PET-OMat-S (machine-learned potential) predicts that In<sub>6</sub>Al<sub>2</sub>P<sub>3</sub>As<sub>5</sub> (R3m) has a C<sub>44</sub> of 26.57 GPa, a polycrystalline Poisson's ratio ν (Hill average) of 0.274, a Vickers hardness H<sub>V</sub> from an empirical formula of 4.491 GPa, a polycrystalline longitudinal elastic wave velocity v<sub>l</sub> of 4.516 km/s, a v<sub>t</sub> (polycrystal) of 2.521 km/s and a θ<sub>D</sub>^el of 279.1 K.
r²SCAN+SOC predicts that cubic AgCdF3 (Pm-3m) (remark: doubtful) has a hole conductivity effective mass (directional harmonic mean) of 0.985 m₀.
MS1 gives trigonal barium silicide ((11-20)-plane biaxial strain: +1.5%, cell clamped out of plane) a density of states within about 0.2 eV of the Fermi energy of 0.196 states/eV per atom, a Fermi-surface average of v<sub>F</sub> of 5.519 10⁵ m/s, a strain energy of 4.151 meV per atom and an average of the two in-plane principal stresses (tension taken as positive) of 1.821 GPa.
DFT-PBEsol gives InPd<sub>4</sub>BiSb<sub>2</sub> (indium palladium bismuth antimonide) (Cc) a cell volume per atom of 20 Å³/atom.
r²SCAN+D3(BJ) gives Ga<sub>5</sub>Al<sub>3</sub>Te<sub>3</sub>Se<sub>5</sub> (P3m1) (external pressure of 0.5 GPa) a calculated minimum direct band gap of 0.948 eV.
r²SCAN+rVV10 predicts that Ga<sub>5</sub>B<sub>3</sub>N<sub>7</sub>As (P3m1) has a unit cell dimension a of 2.912 angstrom, a lattice parameter c of 23.00 angstrom, a ρ of 5.445 g/cm³ and an average nearest-neighbor distance ⟨d<sub>NN</sub>⟩ of 1.760 angstrom.
PET-OMAD-S+D3(BJ) (machine-learned potential) gives indium(II) sulfide (P-3m1) a compression modulus of 42 GPa.
Experiment gives C10H8Cl2CuI2N2 (P-1) a = 4.01, b = 8.489, c = 10.14 Å (single crystal, 120 K, single-crystal X-ray diffraction, on the paper's own axes). r²SCAN+D3(BJ) gives C<sub>10</sub>H<sub>8</sub>Cl<sub>2</sub>CuI<sub>2</sub>N<sub>2</sub> (P-1) (+1% strain applied along the [100] axis) a unit cell dimension a of 4.076 angstrom, a unit-cell parameter b of 8.350 angstrom, a lattice parameter c of 10.05 angstrom, a ρ of 2.686 g/cm³, an average nearest-neighbor distance ⟨d<sub>NN</sub>⟩ of 1.341 angstrom and a minimum distance from C to its nearest neighbors of 1.081 angstrom.
DFT-HSE06 gives Pd<sub>2</sub>Ni<sub>2</sub>SnGe (palladium nickel tin germanide) (C2/m) a density of states within about 0.4 eV of the Fermi energy of 0.192 states/eV per atom.
DFT (LDA) predicts that the Co-Al-Pb compound Co<sub>5</sub>Al<sub>4</sub>Pb (P4/mmm) has a heat of formation of -0.4 eV/atom.
r²SCAN+rVV10 predicts that PdGeS<sub>2</sub>Se (C2/m) (under biaxial strain of -0.75% in the (010) plane) has a maximum first-shell Se–neighbour separation r<sub>max</sub> of 2.440 angstrom and a strain component in the direction normal to (010) of 0.194 %.
HLE17 gives BeGa2Te4 (I-4) (+2% biaxial strain in the (001) plane) an electron effective mass m* of 0.32 m₀.
DFT-HSE06 predicts that the Cu-Al compound Cu<sub>8</sub>Al (I4/mmm) has a heat of formation of -0.1 eV/atom.
MACE-MPA-0 (machine-learned potential) predicts that ZrCrNb<sub>2</sub>C<sub>4</sub> (zirconium chromium niobium carbide) (C2/m) has a heat of formation of -0.4 eV/atom.
DFT-r2SCAN predicts that Co3Al2 (R-3m) has a density of states within about 0.2 eV of the Fermi energy of 0.587 states/eV per atom, a spin polarization near E<sub>F</sub> of -38.37 % and a max. atomic spin moment m<sub>s</sub> of 1.261 μB.
DFT-r2SCAN predicts that Mg6 S1 Se1 Te4 (P3m1, trigonal) (+2.25% shear strain between [0001] and [11-20]) has an electron effective mass m* of 0.28 m₀.
GFN1-xTB (tight binding) predicts that SnSi<sub>7</sub> (tin silicide) (P-4m2) has a cell volume per atom of 23 Å³/atom.
r²SCAN+SOC gives the Nb-Mo-W compound Nb<sub>2</sub>Mo<sub>5</sub>W<sub>5</sub> (P2/c) (under biaxial strain of +1% in the (001) plane) a density of states within about 0.4 eV of the Fermi energy of 0.456 states/eV per atom.
MACE-MPA-0 (machine-learned potential) gives Ru<sub>7</sub>Ge<sub>4</sub> (ruthenium germanide) (Imm2) a cell volume per atom of 15 Å³/atom.
r²SCAN+rVV10 predicts that Mn<sub>4</sub>FeRu<sub>3</sub>Ni<sub>4</sub>Ga<sub>4</sub> (P-43m) (uniaxially strained by +1.5% along [111], zero transverse strain) has a net spin moment of 1.0 μB per atom.
SCAN+rVV10 predicts that LuTaN<sub>2</sub> (lutetium tantalum nitride) (P6<sub>3</sub>/mmc) has a cell volume per atom of 11 Å³/atom.
QSGW predicts that Rb<sub>2</sub>PdH<sub>6</sub> (rubidium palladium hydride) (Fm-3m) (under biaxial strain of +1% in the (001) plane) has a calculated minimum direct band gap of 6.559 eV.
HSEsol predicts that TaAg (P4/nmm) (on the lattice of TaPd) has a calculated electronic band gap of 0.0 eV.
DFT-PBEsol predicts that Ba<sub>2</sub>CuFeO<sub>3</sub>S (P4/nmm) (at the lattice parameters of Sr<sub>2</sub>CuFeO<sub>3</sub>S) has a net spin moment of 0.5 μB per atom.
PBEsol+DMFT gives FeSiAl (I4mm) a maximum PM-phase persistent d-shell moment of 0.594 μB, a highest instantaneous on-site magnetic moment of the d electrons of 1.688 μB and a m*/m<sub>band</sub> of 2.175.
HSE06+BSE gives BaCdH4F8 (F222) (on the lattice of SrCdH4F8) a lowest direct exciton binding energy of 1.784 eV, a lowest bright exciton energy of 6.830 eV and a n(589 nm) with excitonic effects of 1.510.
PET-OMat-S (machine-learned potential) gives ScRh<sub>2</sub>NiB (scandium rhodium nickel boride) (P4/mmm) a polycrystalline shear modulus in the Voigt-Reuss-Hill approximation of 85.67 GPa, a Young's modulus (Voigt–Reuss–Hill average) of 223.1 GPa, a C<sub>11</sub> of 367.9 GPa, a C<sub>12</sub> of 114.6 GPa, a C<sub>13</sub> of 100.7 GPa and a C<sub>33</sub> of 327.7 GPa.
DFT-r2SCAN predicts that LuZnPO (R-3m) (-1.2% strain applied along the [0001] axis) has a strain energy of 1.391 meV per atom and a σ<sub>uniaxial</sub> (tensile > 0) of -2.176 GPa.
mBEEF gives LaCoIr (Imma) a calculated electronic band gap of 0.0 eV.
DFT-PBEsol predicts that Sm4SbSe3 (I4/mmm) (-2% biaxial strain in the (001) plane) has a unit cell dimension a of 5.945 angstrom, a lattice parameter c of 12.12 angstrom, a ρ of 7.444 g/cm³, an average nearest-neighbor distance ⟨d<sub>NN</sub>⟩ of 2.966 angstrom, a minimum distance from Se to its nearest neighbors of 2.954 angstrom and a maximum first-shell Se–neighbour separation r<sub>max</sub> of 3.030 angstrom.
DFT-PBEsol predicts that ScIn<sub>2</sub>Al<sub>2</sub>As<sub>5</sub> (scandium indium aluminum arsenide) (R3m) has a cell volume per atom of 26 Å³/atom.
DFT-PBEsol gives KCN (R3m) (at 20 GPa) (remark: doubtful) a hole conductivity effective mass (directional harmonic mean) of 2.527 m₀.